HfTi2Mo2N5 (R3m, rhombohedral) was studied in SevenNet-l3i5 (machine-learned potential), where its C44 equals 26.21 GPa, its Poisson's ratio (Voigt–Reuss–Hill average) equals 0.434, its aggregate compressional wave velocity V_P equals 6.263 km/s, its shear sound speed (polycrystalline) equals 2.133 km/s and its Debye temperature from elastic constants equals 330.6 K.
Within MACE-MPA-0 (machine-learned potential), CdB2O4 (I4/m) (-1.2% uniaxial strain along [001]) is found to have an atomic volume of 10.8 A^3/atom.
Within hybrid DFT (HSE06), TiCuSiP (P4/nmm, tetragonal) (on the lattice of ZrCuSiP) is found to have a density of states N(E) averaged over approximately E_F ± 0.2 eV of 0.197 states/eV per atom.
Within DFT (PBEsol), Ruddlesden–Popper Sr3Ti2O7 (I4/mmm) (+1.5% biaxial strain in the (100) plane) is found to have an atomic volume of 13.1 A^3/atom. Measurements on unstrained Sr3Ti2O7 (I4/mmm) find a volume of 12.92 Å³/atom (diffraction).
Within DFT (PBEsol), a nanosheet of nickel chloride (NiCl2) is found to have a mean nearest-neighbour distance of 2.357 Å, a thickness excluding van der Waals radii of 2.579 Å, an a-axis lattice constant of 3.417 Å and a mean bond length between the Ni site and its 4 nearest neighbours of 2.357 Å.
Within DFT (PBEsol), TaGe2 (P6222) is found to have a bulk modulus of 166 GPa.
LaIrPdSb2 (P4/nmm, tetragonal) was studied in DFT (r2SCAN), where its atomic volume equals 22.4 A^3/atom.
Within PET-OMat-S (machine-learned potential), VMnCo6 (P-6m2) is found to have a bulk modulus of 167 GPa.